Hf2Ti2CN (P2), 2 + 2 superlattice by PET-OMAD-S (machine-learned potential) => volume 14.3 Å³/atom
thorium nitride chloride (ThNCl) (P4/nmm) by PET-MAD-S 1.6 (machine-learned potential) => volume 19.5 Å³/atom
Co1 Mn1 Ni1 (I4mm) by PET-OMat-S (machine-learned potential) => volume 10.6 Å³/atom
Ni1 Ru1 Si2 (Pmn21) by PET-OMat-S (machine-learned potential) => bulk modulus 190 GPa
wurtzite mercury(II) telluride (P63mc) by PBE => volume 36.9 Å³/atom; vs observed: HgTe (F-43m): volume = 33.50 Å³/atom (diffraction)
ZrSnSe2S2 (P2/m), 4 + 4 superlattice by PBE+D3(BJ) => density 5.034 g/cm³, mean distance to the nearest neighbour 2.626 Å, lattice constant a 6.561 Å, lattice constant b 3.687 Å, lattice constant c 23.57 Å, β of the conventional cell 91.68 °
S2 Se1 Te1 Zn4 (P-4m2), SL with (m, n) = (1, 1) by PBE => bulk modulus 58 GPa
Se1 Te2 Y2, nanosheet, parallel bilayer, Te-on-Y stacking by r2SCAN+D3(BJ)-ATM => electron affinity 4.91 eV
C2 Ge1 Pb4 Si1 (Pm), SL with (m, n) = (1, 1) by WC => volume 25.1 Å³/atom
Ba1 Hf1 O6 Sr1 Zr1 (P4/mmm), SL with (m, n) = (2, 2) by r2SCAN => density 6.830 g/cm³, mean distance to the nearest neighbour 2.239 Å, lattice constant a 4.156 Å, lattice constant c 16.63 Å, mean distance from Zr to its 6 nearest neighbours 2.084 Å, mean distance from Hf to its 6 nearest neighbours 2.073 Å
Cl2 K1 Rb1 (P4/mmm), SL with (m, n) = (1, 1) by RPBE => bulk modulus 15 GPa; vs observed: K0.5Rb0.5Cl (alloy, rock salt, Fm-3m): bulk modulus = 16.9 GPa (300 K, adiabatic, from single-crystal constants, resonance)
V2TaNbO8 (P-4m2), 1 + 1 superlattice by PBEsol => density 5.803 g/cm³, mean distance to the nearest neighbour 1.972 Å, lattice constant a 3.866 Å, lattice constant c 9.645 Å, mean distance from Nb to its 6 nearest neighbours 1.981 Å, mean distance from Ta to its 6 nearest neighbours 1.977 Å
MgGeP2 (I-42d) by r2SCAN => volume 22.0 Å³/atom
W2TiRuIr4 (Pmm2), 2 + 2 superlattice by PBEsol => formation energy -0.39 eV/atom
CaF2-type nickel disilicide by PBEsol => calculated band gap 0.00 eV
Bi2 Ge1 Se1 Te3, nanosheet, parallel bilayer, Se-on-Te stacking by HSE03 (remark: doubtful: it includes the strain energy of another functional's geometry) => binding energy of the two layers -0.030 J/m²